DFT (LDA) run on Mg2GeSiN4 [Pc], shear strain of +4.5% between the [100] and [010] directions finished: theoretical bandgap = 3.60 eV
B3LYP run on Na3CuO3 [P42/mnm] finished: theoretical bandgap = 3.07 eV
HSE06@PBE run on Ga4Te3Se [P3m1], biaxially strained by +2.25% in the (0001) plane, cell otherwise fixed (remark: doubtful: the step to a band edge, which was taken from another method's bands, may not hold here) finished: theoretical bandgap = 0.21 eV
DFT (r2SCAN) run on SnGaMnCr3 [P4mm], fixed Cr3MnGaAl cell finished: theoretical bandgap = 0.00 eV
DFT-PBE run on PbAs2S4 [Pnma], under uniaxial strain of -2.25% in the [001] direction finished: theoretical bandgap = 0.74 eV
PBE0 run on Hf3N4 [I-43d] finished: theoretical bandgap = 3.61 eV [observed: Hf3N4 (cubic Th3P4 type, I-43d): band gap 1.8 eV (nearly direct; spectroscopy combined with theory, soft X-ray spectroscopy)]
hybrid DFT (HSE06) run on In5YN6 [P2/m] finished: theoretical bandgap = 0.96 eV
DFT-PBE run on B1 PbTe finished: theoretical bandgap = 0.73 eV [observed: band gap 0.32 eV (direct)]
PBE+SOC run on TiGe [P6_3/mmc] finished: theoretical bandgap = 0.00 eV
GW (G0W0 from LDA) run on rock-salt SrSe [Fm-3m] finished: theoretical bandgap = 3.27 eV [observed: optical gap 3.73 eV (NaCl type, 300 K, absorption edge)]
DFT-PBEsol run on cubic AlLaO3, (001) plane strained biaxially by -1.5% finished: theoretical bandgap = 3.11 eV [observed: unstrained AlLaO3 (perovskite): band gap 5.6 eV (d-state bandgap)]
GW (G0W0 from LDA) run on c-ZrO2 finished: theoretical bandgap = 4.91 eV [observed: band gap 5.8 eV (cubic fluorite, indirect)]
r²SCAN+rVV10 run on half-Heusler CoTiAs, pressure: 2.5 GPa finished: theoretical bandgap = 1.48 eV
DFT-PBE run on MoW2Si6 [C222] finished: theoretical bandgap = 0.00 eV
LAK run on SnZrBa2O6 [P4/mmm], biaxially strained by +3.6% in the (110) plane, cell otherwise fixed finished: theoretical bandgap = 3.23 eV [observed: unstrained BaZr0.5Sn0.5O3 (alloy, Pm-3m): band gap 4.2 eV (UV-vis diffuse reflectance at room temperature)]
DFT-PBE run on Pt6PbSb [P4/mmm], +1.5% uniaxial strain along [110] finished: theoretical bandgap = 0.00 eV
HSE06@PBE run on LiSbTe2 [P-3m1], under uniaxial strain of -1% in the [0001] direction finished: theoretical bandgap = 0.92 eV
DFT-PBE run on Cd2InPO2 [I4/mmm] finished: theoretical bandgap = 0.00 eV
HSE06@PBE run on LuYO3 [P3m1], (11-20) plane strained biaxially by -1% finished: theoretical bandgap = 6.02 eV
DFT-PBE run on GeSn5C2 [R3m] finished: theoretical bandgap = 0.00 eV
DFT (LDA) run on Ca3SiGe5 [R3], -1.6% biaxial strain in the (0001) plane finished: theoretical bandgap = 0.00 eV
WC run on Hf2CaPbO6 [P4/mmm] finished: theoretical bandgap = 3.17 eV
HSE06@PBE run on Ga3In5Se5S3 [Pm], (001) plane strained biaxially by +3% finished: theoretical bandgap = 0.76 eV
PW91 run on Zn6AuNi5 [Pmmm], under uniaxial strain of +0.5% in the [100] direction finished: theoretical bandgap = 0.00 eV